DFT results

compound & space group & system & theory & remark & computed energy band gap [eV] & observed \\
\hline
GaAlN2 & Cm & Cm order with 44% unlike pairs & HSE06 & - & 4.05 & - \\
wurtzite ZnTe & P6$_{3}$mc & - & GW (G₀W₀@PBE) & - & 2.28 & ZnTe (P63mc): band gap 2.3 eV (nanostructure, micro-photoluminescence of single nanowires at room temperature) \\
Mo2SeTe3 & P3m1 & +2.4% biaxial strain in the (0001) plane & rev-vdW-DF2 & - & 0.26 & - \\
Hf2N2O & Cmc21 & - & GGA-PBEsol & doubtful & 3.39 & - \\
Pb4S3Se & Cmmm & - & PBEsol0 & - & 1.47 & - \\
Ga$_{3}$B$_{3}$N$_{5}$As & Cm & uniaxial [100] strain of +0.8% & GGA-PBE & - & 0.37 & - \\
TiMg$_{2}$SiO$_{6}$ & Cm & lattice fixed to that of Mg$_{2}$SiGeO$_{6}$ & r²SCAN & - & 3.96 & - \\
W$_{2}$VTa$_{3}$N$_{6}$ & Pmm2 & (001) plane strained biaxially by +3% & GGA-PBEsol & - & 0.00 & - \\
Mg3Cd4SeTe6 & Cm & -1% biaxial strain in the (001) plane & HSE06@PBE & - & 2.01 & - \\
In$_{2}$GaBP$_{4}$ & Cm & pressurized to 4 GPa & GGA-PBE & doubtful: the gap is so narrow that the bands may be crossed or inverted & 0.13 & - \\
AlIn$_{2}$P$_{2}$As & P3m1 & - & HSE06@PBE & - & 1.33 & - \\
Lu$_{2}$O$_{3}$ & R$\bar{3}$c & - & HSE06@PBE & - & 6.18 & Lu2O3 (Ia-3): band gap 5.5 eV (optical edge) \\
CdK$_{2}$Se$_{2}$O$_{6}$ & R$\bar{3}$m & (0001) plane strained biaxially by -0.5% & HSE06@PBE & - & 5.13 & unstrained CdK2Se2O6 (R-3m): band gap 4.77 eV (powder, UV-vis diffuse reflectance) \\
Ni$_{2}$CoPt & R3m & - & GGA-PBEsol & - & 0.00 & - \\
BaK2MgO8P2 & P-3m1 & under biaxial strain of -1.5% in the (0001) plane, other dimensions fixed & HSE06@PBE & - & 7.52 & - \\
wurtzite AlSb & P6$_{3}$mc & - & GLLB-SC & - & 1.82 & AlSb (F-43m): band gap 1.62 eV (300 K) \\
AsSI & Pnma & (001) plane strained biaxially by -2% & PBE0@PBE & - & 2.63 & - \\
GaInSc$_{2}$O$_{6}$ & R3 & - & HSE06 & - & 5.45 & - \\
CdS & P6$_{3}$mc & P63mc starting geometry & HSE06@PBE & - & 2.01 & CdS (hexagonal (greenockite)): band gap 2.42 eV (direct) \\
Al$_{4}$Sb$_{3}$As & Amm2 & (001) plane strained biaxially by +0.8% & HSE06 & - & 0.93 & - \\
ZnBa$_{2}$O$_{3}$ & C2/c & - & PBE0@PBE & - & 5.42 & - \\
Pt2La & Fd-3m & on the lattice of Mg2La & r²SCAN & - & 0.00 & - \\
SbAlPAs & R3m & - & GGA-PBE & - & 0.00 & - \\
AlScBi$_{2}$O$_{6}$ & P4/mmm & - & GGA-PBE & - & 0.91 & - \\